Simulation summary

| Formula | Space group | Case | Functional | Remark | Average volume per atom [A^3/atom] | experimental value |
|---|---|---|---|---|---|---|
| MgHg₂Te₃ | Cmc2₁ | - | DFT-PBEsol | - | 34 | - |
| MgZr₄N₅ | I4/m | - | DFT-HSE06 | - | 12 | - |
| MnFeSi | Cm | - | DFT-r2SCAN | - | 11 | - |
| Fe₂PdAl₂B₂ | Cmmm | under biaxial strain of -0.8% in the (001) plane | PET-OMat-S (machine-learned potential) | - | 10 | - |
| HfNiAl | P6̄2m | - | DFT-r2SCAN | - | 15 | - |
| Zr2TaC2 | C2/c | - | DFT-HSE06 | - | 15 | - |
| α-Mg₂C₃ | - | pressure: 3 GPa | DFT-PBEsol | - | 12 | - |
| GeSc₂Te₄ | I4̄ | - | DFT-PBEsol | - | 35 | - |
| ZrSe | P-62m | - | DFT-r2SCAN | - | 23 | - |
| CrB-type MnB | - | under biaxial strain of -1.6% in the (010) plane | DFT-PBEsol | - | 8 | unstrained MnB (Pnma): volume 8.58 Å³/atom (diffraction) |
| Os₂Al₃Ga | C2 | - | DFT-r2SCAN | - | 14 | - |
| SrV2O5 | Pmmn | - | HISS | - | 13 | - |
| In₄Al₃P₄As₃ | R3m | pressure: 1.5 GPa | MACE-MPA-0 (machine-learned potential) | - | 25 | - |
| Sn₅C₄O | Immm | under biaxial strain of +3% in the (001) plane | DFT-PBEsol | - | 14 | - |
| Mn₄Ni₅ | I4/mmm | - | DFT-PBEsol | not the ground state | 11 | - |
| CsRbCa2P2 | P4mm | - | PET-OMat-S (machine-learned potential) | - | 35 | - |
| PdPtB | Cm | - | DFT-PBEsol | - | 13 | - |
| Ga₃AlN₃P | R3m | ordered, space group Cm, 50% unlike pairs | MACE-MPA-0+D3(BJ) (machine-learned potential) | - | 13 | - |
| C6H4BrPO2 | P1 | at 2 GPa | MACE-MPA-0+D3(BJ) (machine-learned potential) | - | 12 | - |
| SnGeS₂Se₂ | Cm | - | r2SCAN+D3(BJ) | - | 23 | - |
| ordered inverse spinel Mg₂TiO₄ | - | - | rigid-ion Morse (force field) | - | 11 | - |
| Pt₂Ni₃Pb₄ | P3m1 | - | DFT-HSE06 | - | 19 | - |
| Ga4BP5 | R3m | - | DFT-r2SCAN | - | 19 | - |
| C₈H₁₀ | Pbca | under biaxial strain of -1.5% in the (100) plane | HSE06+D3 | doubtful: two programs disagree under rVV10 | 9 | unstrained C8H10 (Pbca): volume 9.77 Å³/atom (150 K, diffraction) |
| Ge₇Si | P4̄m2 | +2% [100] uniaxial strain | rev-vdW-DF2 | - | 24 | - |
| 6H-Ba₄Ta₂O₉ | P6₃/m | -2.4% [11̄00] uniaxial strain | PET-MAD-S 1.6 (machine-learned potential) | - | 18 | unstrained Ba4Ta2O9 (P63/m): volume 17.83 Å³/atom (diffraction) |
| Ru₂Co₈In₅Ga | I4/mmm | - | DFT-r2SCAN | - | 14 | - |
| TiMo₃N₄ | P2/m | under biaxial strain of +4.5% in the (001) plane | DFT-r2SCAN | - | 11 | - |
| W₂CoPtNi₂ | P4mm | - | DFT-PBEsol | - | 13 | - |
| HgF | I4/mmm | pressure: 0.5 GPa | optPBE-vdW | - | 19 | HgF (I4/mmm) at ambient pressure: volume 18.25 Å³/atom (diffraction) |
| HfWO₄ | P4/nmm | under biaxial strain of +1% in the (001) plane | PET-OMat-S (machine-learned potential) | - | 11 | - |
| C6H2B2Cl2Se4 | P-1 | - | r2SCAN+D3(BJ) | - | 19 | - |